Formula	Symmetry	System	Theory	Result	measured
Hf₂InC MAX phase	-	-	r²SCAN	modulus of elasticity in shear 102 GPa; elastic modulus 245 GPa	-
Sr₈Y₃Cu₈Nb₄SiO₃₂	P1	-	r²SCAN	atomic volume 12 Å³/atom	-
LiLa₂RuO₆	P2₁/c	-	r2SCAN+U	largest atomic magnetic moment 1.64 μB; μ_0M_s 0.00 T; energy advantage of parallel spin alignment over the best alternative arrangement -11 meV per magnetic atom	ordered moment = 2.2 μB (for Ru, give or take 0.2, by neutron diffraction)
Ca₂RhZn₆	P3̄m1	(101̄0)-oriented surface	r²SCAN	work function 2.9 eV	-